DFT results

trigonal CoPtNiSi6 in No. 156
functional: r²SCAN
crystal density: 6.468 g/cc
avg. NN distance rNN: 2.308 Å
unit cell dimension a: 3.838 Å
c-axis length: 9.685 Å
average nearest-neighbor distance at the 8-coordinate Pt site: 2.469 Å

SrCuSb in P63/mmc
functional: r²SCAN
crystal density: 5.771 g/cc
avg. NN distance rNN: 2.880 Å
unit cell dimension a: 4.514 Å
c-axis length: 8.900 Å
average nearest-neighbor distance at the 12-coordinate Sr site: 3.427 Å
experiment: a = 4.52, c = 8.81 Å (single crystal, single-crystal X-ray photographs)

monoclinic Cs2CuTe2 in No. 12
functional: GGA-PBEsol
crystal density: 5.240 g/cc
avg. NN distance rNN: 3.111 Å
unit cell dimension a: 11.81 Å
lattice constant b: 8.430 Å
c-axis length: 3.939 Å
conventional unit-cell parameter β: 109.2 degrees

rhombohedral SbAl4PAs4 in No. 160
functional: r²SCAN
crystal density: 3.842 g/cc
avg. NN distance rNN: 2.463 Å
unit cell dimension a: 3.993 Å
c-axis length: 52.63 Å
average nearest-neighbor distance at the 4-coordinate Sb site: 2.823 Å

tetragonal Zr2Sn2FeCo in No. 90
functional: GGA-PBEsol
crystal density: 8.534 g/cc
avg. NN distance rNN: 2.566 Å
unit cell dimension a: 6.531 Å
c-axis length: 4.877 Å
average nearest-neighbor distance at the 15-coordinate Sn site: 3.099 Å

monoclinic Co4AsP3Te4 in No. 8
functional: r²SCAN
crystal density: 7.287 g/cc
avg. NN distance rNN: 2.364 Å
unit cell dimension a: 9.676 Å
lattice constant b: 7.331 Å
c-axis length: 7.584 Å
conventional unit-cell parameter β: 129.3 degrees

hexagonal TaNi5 in No. 189
functional: r²SCAN
crystal density: 11.40 g/cc
avg. NN distance rNN: 2.490 Å
unit cell dimension a: 4.435 Å
c-axis length: 4.058 Å
average nearest-neighbor distance at the 12-coordinate Ni site: 2.531 Å

tetragonal AgPd2Zn in No. 123, relaxed from Cmmm
functional: r²SCAN
crystal density: 10.63 g/cc
avg. NN distance rNN: 2.695 Å
unit cell dimension a: 4.397 Å
c-axis length: 3.119 Å
shortest Pd nearest-neighbor distance: 2.695 Å

cubic Y2MnS4 in No. 227, uniaxial strain ∥ [001]: +3%
functional: GGA-PBEsol
crystal density: 3.648 g/cc
avg. NN distance rNN: 2.500 Å
minimum first-shell distance around S: 2.417 Å
distance from sulfur to the furthest atom in its first coordination sphere: 2.732 Å
average transverse strain: -1.094 %
experiment: unstrained Y2MnS4 (orthorhombic, Cmcm): density = 3.94 g/cm³

LaP2 in Fm-3m
functional: r²SCAN
crystal density: 4.176 g/cc
avg. NN distance rNN: 2.960 Å
unit cell dimension a: 6.836 Å
average nearest-neighbor distance at the 4-coordinate P site: 2.960 Å
experiment: LaP2 (high-temperature LaAs2 type, Cc): density = 4.86 g/cm³ (single crystal)

tetragonal MoRh4Cu in No. 97
functional: r²SCAN
crystal density: 10.99 g/cc
avg. NN distance rNN: 2.497 Å
unit cell dimension a: 5.873 Å
c-axis length: 5.004 Å
average nearest-neighbor distance at the 5-coordinate Rh site: 2.549 Å

CsNbO3 in R3m
functional: HSE
crystal density: 5.887 g/cc
avg. NN distance rNN: 2.052 Å
unit cell dimension a: 6.002 Å
c-axis length: 7.426 Å
average nearest-neighbor distance at the 12-coordinate Cs site: 3.019 Å

trigonal Sn3S4Te2 in No. 156
functional: r²SCAN+D3(BJ)
crystal density: 5.322 g/cc
avg. NN distance rNN: 2.761 Å
unit cell dimension a: 3.619 Å
c-axis length: 20.34 Å
average nearest-neighbor distance at the 6-coordinate Sn site: 2.762 Å

tetragonal Nb7Cu in No. 139
functional: r²SCAN
crystal density: 8.547 g/cc
avg. NN distance rNN: 2.806 Å
unit cell dimension a: 4.598 Å
c-axis length: 13.12 Å
average nearest-neighbor distance at the 8-coordinate Cu site: 2.815 Å

trigonal CoIrF6 in No. 143
functional: GGA-PBEsol
crystal density: 6.455 g/cc
avg. NN distance rNN: 1.930 Å
unit cell dimension a: 4.912 Å
c-axis length: 13.49 Å

tetragonal Sc5Ag4Li in No. 123
functional: r²SCAN
crystal density: 5.466 g/cc
avg. NN distance rNN: 2.952 Å
unit cell dimension a: 3.437 Å
c-axis length: 17.06 Å
average nearest-neighbor distance at the 8-coordinate Li site: 3.013 Å

LaPdAl in P-6m2
functional: r²SCAN
crystal density: 6.361 g/cc
avg. NN distance rNN: 2.818 Å
unit cell dimension a: 4.463 Å
c-axis length: 4.120 Å
average nearest-neighbor distance at the 3-coordinate Al site: 2.577 Å

SrCa3Ti4O12 in Amm2
functional: r²SCAN
crystal density: 4.293 g/cc
avg. NN distance rNN: 2.048 Å
unit cell dimension a: 7.714 Å
lattice constant b: 7.670 Å
c-axis length: 7.731 Å
d_avg (Ca site to first-shell neighbours): 2.463 Å

Ag8Al3Ga3 in Pm, Pm order with 29% unlike pairs
functional: r²SCAN
crystal density: 8.131 g/cc
avg. NN distance rNN: 2.778 Å
unit cell dimension a: 5.080 Å
lattice constant b: 2.954 Å
c-axis length: 15.78 Å
conventional unit-cell parameter β: 96.02 degrees

L21 FeCo2Ge, +2% biaxial strain parallel to (001)
functional: GGA-PBEsol
crystal density: 8.969 g/cc
avg. NN distance rNN: 2.457 Å
minimum first-shell distance around Co: 2.457 Å
distance from cobalt to the furthest atom in its first coordination sphere: 2.457 Å
out-of-plane strain ε⊥ for the (001) orientation: -2.700 %

tetragonal Pd4Cu in No. 87
functional: r²SCAN
crystal density: 11.31 g/cc
avg. NN distance rNN: 2.695 Å
unit cell dimension a: 6.106 Å
c-axis length: 3.855 Å
average nearest-neighbor distance at the 12-coordinate Pd site: 2.731 Å

tetragonal MgZr2ScRu2 in No. 99
functional: r²SCAN
crystal density: 6.621 g/cc
avg. NN distance rNN: 2.852 Å

trigonal HfTi2S2Se4 in No. 156
functional: r²SCAN+D3(BJ)
crystal density: 5.485 g/cc
avg. NN distance rNN: 2.530 Å
unit cell dimension a: 3.570 Å
c-axis length: 17.95 Å
average nearest-neighbor distance at the 6-coordinate Ti site: 2.530 Å

monoclinic Pb4Ge7C5 in No. 6
functional: r²SCAN
crystal density: 7.284 g/cc
avg. NN distance rNN: 2.084 Å
unit cell dimension a: 5.434 Å
lattice constant b: 3.233 Å
c-axis length: 18.14 Å
conventional unit-cell parameter β: 90.16 degrees

triclinic CdHg2ZnS4 in No. 1
functional: HSE
crystal density: 6.048 g/cc
avg. NN distance rNN: 2.454 Å
unit cell dimension a: 7.073 Å
lattice constant b: 7.091 Å
c-axis length: 8.203 Å

tetragonal Zr5Mo2 in No. 139
functional: r²SCAN
crystal density: 7.370 g/cc
avg. NN distance rNN: 2.971 Å
unit cell dimension a: 3.221 Å
c-axis length: 28.15 Å
d_avg (Zr site to first-shell neighbours): 3.210 Å

monoclinic HfTa2W8 in No. 12
functional: r²SCAN
crystal density: 18.31 g/cc
avg. NN distance rNN: 2.744 Å
unit cell dimension a: 16.43 Å
lattice constant b: 3.195 Å
c-axis length: 7.210 Å
conventional unit-cell parameter β: 105.4 degrees

trigonal TiMoAlC in No. 164
functional: r²SCAN
crystal density: 5.622 g/cc
avg. NN distance rNN: 2.274 Å
unit cell dimension a: 3.036 Å
c-axis length: 13.53 Å
average nearest-neighbor distance at the 3-coordinate Mo site: 2.118 Å

monoclinic LiTlO in No. 12
functional: HSE06+D3
crystal density: 7.754 g/cc
avg. NN distance rNN: 2.105 Å
unit cell dimension a: 11.51 Å
lattice constant b: 3.245 Å
c-axis length: 5.590 Å
conventional unit-cell parameter β: 111.1 degrees

Nb3Mo3GaGe in R3
functional: r²SCAN
crystal density: 9.187 g/cc
avg. NN distance rNN: 2.587 Å
unit cell dimension a: 7.128 Å
c-axis length: 8.737 Å
average nearest-neighbor distance at the 12-coordinate Ga site: 2.820 Å

LiPt4Ni2Pd2 in Imm2
functional: r²SCAN
crystal density: 14.80 g/cc
avg. NN distance rNN: 2.621 Å
unit cell dimension a: 3.812 Å
lattice constant b: 8.136 Å
c-axis length: 8.083 Å
average nearest-neighbor distance at the 12-coordinate Li site: 2.671 Å

MgHg2Te3 in P-3m1
functional: r²SCAN
crystal density: 8.001 g/cc
avg. NN distance rNN: 3.006 Å
unit cell dimension a: 4.293 Å
c-axis length: 10.51 Å
average nearest-neighbor distance at the 6-coordinate Te site: 3.036 Å